Simulation summary

## orthorhombic zinc diphosphide (space group Pna2_1)
LDA results
remark: doubtful
m_h* (harmonic average over directions): 0.389 m_0
observed: ZnP2 (P21/c): hole mass 4.27 m_e (along a, exciton reflectivity and transmission spectra)

## (010) orthorhombic CoGa2 surface (space group Fddd), 6.5 Å thick layer
HSE06 results
D(E) averaged from about 0.2 eV below to about 0.2 eV above E_F: 0.506 states/eV per atom

## LaTi2B2 (space group Fmmm)
PBEsol results
calculated VBM–CBM gap: 0.00 eV

## (11-20) rhombohedral Cd2S2Te3Zn3 surface (space group R3m), 6.3 Å thick layer
vdW-DF-cx results
calculated minimum direct energy gap: 1.844 eV

## chalcopyrite CdGeAs2 (space group I-42d), Fe substituting for Ge, 1 in 8
PBEsol results
remark: doubtful: the moment doesn't fit the electron count, so bands are partly filled on this k-mesh
net spin magnetization integrated over the cell: 1.653 Bohr magnetons
largest local magnetic moment (spin contribution): 1.381 Bohr magnetons

## hexagonal Se8VW3 (space group P-6m2), Sb-for-Se substitution (Sb_Se) (site 3 of 4), substituted fraction x = 1/24
PBEsol+DMFT results
largest screened d-shell local moment in the paramagnetic phase: 0.619 Bohr magnetons
largest instantaneous d-electron local moment: 1.905 Bohr magnetons

## MoNiRu2, (100) thin film, ~8 Å thick ({11-20} of the parent hexagonal lattice), outermost Ni replaced by Pt
HSEsol results
calculated VBM–CBM gap: 0.00 eV

## (11-20) rhombohedral AgCu2Ni surface (space group R3m), 7.9 Å thick layer
r2SCAN results
magnetic moment per atom: 0.13 Bohr magnetons per atom